wolframite-type magnesium tungstate; rVV10; lattice constant a: 4.720 Å; lattice constant b: 5.752 Å; lattice constant c: 4.987 Å; cell angle β: 90.47 degrees; vs experiment: a = 4.689, b = 5.675, c = 4.928 Å (wolframite, powder x-ray diffraction, on the paper's own axes)
Pb4Ga4GeS12 [P-42_1c, #114]; SCAN; lattice constant a: 12.781 Å; lattice constant c: 6.173 Å; vs experiment: a = 12.673, c = 6.128 Å (tetragonal)
CaAl2Si2O7(OH)2·H2O [Cmcm]; vdW-DF-cx; lattice constant a: 5.835 Å; lattice constant b: 8.836 Å; lattice constant c: 13.166 Å; vs experiment: a = 5.852, b = 8.797, c = 13.126 Å (296 K, diffraction, on the paper's own axes)
Tl2Hg3Te4 [C2/c, #15]; r2SCAN-L; lattice constant a: 13.134 Å; lattice constant b: 7.461 Å; lattice constant c: 14.316 Å; cell angle β: 117.13 degrees
scheelite-type BaMoO4 [I41/a]; r2SCAN; lattice constant a: 5.615 Å; lattice constant c: 12.761 Å; vs experiment: a = 5.608, c = 12.702 Å (tetragonal, solid-state reaction at 900 C for 15 h, powder XRD)
InSb2Se4Br [C2/m, #12]; AM05; lattice constant a: 21.163 Å; lattice constant b: 4.003 Å; lattice constant c: 12.220 Å; cell angle β: 120.28 degrees; vs experiment: a = 20.772, b = 4.002, c = 11.939 Å (293 K, X-ray diffraction, on the paper's own axes)
Rh2VSn [I4/mmm, #139]; BLYP; lattice constant a: 4.160 Å; lattice constant c: 7.488 Å; vs experiment: a = 4.062, c = 7.291 Å (diffraction)
P2Se5 [P21/c]; optB86b-vdW; lattice constant a: 6.931 Å; lattice constant b: 20.139 Å; lattice constant c: 5.635 Å; cell angle β: 113.33 degrees